Within PET-MAD-S 1.6 (machine-learned potential), Cs₂AgBiI₄Br₂ (I4/mmm) is found to have a volume of 42 Å³/atom.

Within r2SCAN+rVV10, TiV₄Cr (C2/m) is found to have a volume of 13 Å³/atom.

Within GFN1-xTB (tight binding), Al₂Ga₂PAs₂Sb (P1) is found to have a volume of 23 Å³/atom.

Within GGA-PBEsol, Ag₂HgGeTeS₃ (P1) is found to have a volume of 24 Å³/atom.

Within GGA-PBEsol, Ga₃PAs₂ (Cc) is found to have a volume of 22 Å³/atom.

Fe2Co2SiGe (Pmn21) was studied in HSE06, where its volume equals 12 Å³/atom.

Within MACE-MPA-0 (machine-learned potential), B2 DyCd is found to have a volume of 26 Å³/atom.

Within GGA-PBEsol, Ga2AlP2Sb (Cm) is found to have a volume of 23 Å³/atom.

Hf₄NbC₂N₃ (Cm) was studied in GGA-PBEsol, where its volume equals 12 Å³/atom.

Li₂IrBr₆ (R3̄) was studied in r2SCAN+D3(BJ), where its volume equals 24 Å³/atom.

InGaAl₆Sb₈ (Cm) was studied in r²SCAN, where its volume equals 30 Å³/atom.

Within r²SCAN, Hf3Ta3W2C8 (P2/m) is found to have a volume of 11 Å³/atom.

MgHfTiO5 (Cmc21) was studied in SevenNet-0 (machine-learned potential), where its volume equals 13 Å³/atom.

Within HSE06, IrPd (Fddd) is found to have a volume of 14 Å³/atom.

Ca₃CrN₃ (Cmcm) was studied in PET-OMat-S (machine-learned potential), where its volume equals 16 Å³/atom. Measurements on it find a volume of 15.72 Å³/atom (diffraction).

Mn₅Os (P1) was studied in HSE06 (remark: doubtful: it relaxed to a cell whose proportions differ from the given one's by over 8%), where its volume equals 11 Å³/atom.

NaGaSe₂ (I4̄2d) was studied in HSE06, where its volume equals 27 Å³/atom.

MgCdZn4O6 (Cmmm) was studied in GGA-PBEsol (remark: doubtful: it relaxed to a cell whose proportions differ from the given one's by over 8%), where its volume equals 10 Å³/atom.

Within r²SCAN, Ag₃Sn (P6₃/mmc) is found to have a volume of 19 Å³/atom. Experimentally, Ag3Sn (Pmmn) has a volume of 18.49 Å³/atom (diffraction).

In3GaAl3N7 (Cm) was studied in GGA-PBEsol, where its volume equals 13 Å³/atom.

Within r²SCAN, Co₂Cu₂Ag₃Al (P4mm) is found to have a volume of 14 Å³/atom.

TiCu8 (I4/mmm) was studied in PET-OMAD-S (machine-learned potential), where its volume equals 12 Å³/atom.

TaNi2Al3 (P4/mmm) was studied in BEEF-vdW, where its volume equals 14 Å³/atom.

Within GGA-PBEsol, Fe₅Al₆ (Immm) is found to have a volume of 13 Å³/atom.